{"compound": "Al2Si2O7", "space_group": "C2/c", "method": "HSE06 hybrid DFT", "computed VBM–CBM gap [eV]": 7.2}
{"compound": "PtC₈S₄F₁₂", "space_group": "P2₁/c, no. 14", "system": "(122̄) surface plane", "method": "r2SCAN+D4", "surface energy per unit area [J m-2]": 0.1}
{"compound": "β-Ti3Au", "space_group": "Pm-3n", "system": "(210) surface", "method": "DFT (PBEsol)", "WF [eV]": 4.0}
{"compound": "RuMn₄W₅", "space_group": "P4/mmm, no. 123", "method": "r2SCAN meta-GGA", "E_form [eV per atom]": 0.3}
{"compound": "CuPd₃Ca₂", "space_group": "R3̄m, no. 166", "method": "r2SCAN meta-GGA", "E_form [eV per atom]": -0.6}
{"compound": "La3BeCrS7", "space_group": "P63", "method": "r2SCAN meta-GGA", "E_form [eV per atom]": -2.0}
{"compound": "AuCa₃N", "space_group": "Pm3̄m, no. 221", "method": "r2SCAN meta-GGA", "mean atomic volume [A^3/atom]": 22, "experimental value": "volume = 22.42 Å³/atom (diffraction)"}
{"compound": "Tl₂GeAs₂S₆", "space_group": "P3̄, no. 147", "method": "r2SCAN+rVV10", "bulk modulus B_0 [GPa]": 40}
{"compound": "CoTcTi₂", "space_group": "Fm3̄m, no. 225", "method": "r2SCAN meta-GGA", "net magnetic moment μ [μB/atom]": 0.0}
{"compound": "Mo₃Ti₃B₄", "space_group": "Amm2, no. 38", "system": "(122) surface plane", "method": "r2SCAN meta-GGA", "surface energy per unit area [J m-2]": 3.1}
{"compound": "CdAg₂SiS₄", "space_group": "Pc, no. 7", "method": "GW (G0W0 from r2SCAN)", "computed VBM–CBM gap [eV]": 2.7, "experimental value": "CdAg2SiS4 (Pmn21): band gap = 2.56 eV (powder, diffuse reflectance)"}
{"compound": "delafossite ScAgO₂", "method": "r2SCAN+rVV10", "net magnetic moment μ [μB/atom]": 0.0}
{"compound": "Zr₉S₂", "space_group": "I4₁/amd, no. 141", "system": "(001) surface plane", "method": "r2SCAN meta-GGA", "surface energy per unit area [J m-2]": 1.5}
{"compound": "In₅PtTb", "space_group": "P4/mmm, no. 123", "method": "r2SCAN meta-GGA", "E_form [eV per atom]": -0.6}
{"compound": "ZnGeAsP", "space_group": "I2₁2₁2₁, no. 24", "system": "(012) surface plane", "method": "r2SCAN meta-GGA", "surface energy per unit area [J m-2]": 0.8}
{"compound": "Ruddlesden-Popper Ti₂Ca₃O₇", "method": "r2SCANh", "mean atomic volume [A^3/atom]": 12}
{"compound": "VZrGe", "space_group": "I4/mmm, no. 139", "method": "r2SCAN meta-GGA", "E_form [eV per atom]": -0.8}
{"compound": "PtTiSi", "space_group": "Pnma, no. 62", "method": "r2SCAN+DMFT at 600 K with a fixed double counting, paramagnetic", "paramagnetic DMFT band gap [eV]": 0.0, "DMFT mass renormalization": 1.15, "γ per formula unit (DMFT) [mJ/(mol K²)]": 1.1, "largest equal-time local moment along one axis in DMFT [μB]": 1.61, "largest persistent on-site moment along one axis in the paramagnetic DMFT solution [μB]": 0.09}
{"compound": "Ir₃Si", "space_group": "I4/mcm, no. 140", "method": "the RPA on formation and cohesion (on r2SCAN's orbitals)", "atomisation energy per atom within the random phase approximation (RPA) [eV per atom]": 6.90, "formation energy E_f at the RPA level [eV per atom]": -0.353, "experimental value": "formation enthalpy = -36.7 kcal/mol (298 K)"}
{"compound": "Rh₂NiTe₄", "space_group": "C2/m, no. 12", "method": "r2SCAN meta-GGA", "maximum local magnetic moment [μB]": 0.54, "saturation magnetic polarisation J_s [T]": 0.00, "absolute spin polarisation at the Fermi level [%]": 0.00, "energy of the lowest non-ferromagnetic order relative to the ferromagnetic state [meV per magnetic atom]": -9}
{"compound": "Y6Sb5", "space_group": "C2/m", "method": "r2SCAN meta-GGA", "bulk modulus B_0 [GPa]": 54}
{"compound": "Ga₂MgPbN₄", "space_group": "I4̄2m, no. 121", "method": "r2SCANh", "mean atomic volume [A^3/atom]": 13}
{"compound": "Sc3RhC4", "space_group": "C2/m", "system": "(110) surface", "method": "r2SCAN meta-GGA", "surface energy per unit area [J m-2]": 1.6}
{"compound": "Ge2Te3", "space_group": "R-3m", "method": "HSE06 hybrid DFT", "computed VBM–CBM gap [eV]": 0.0}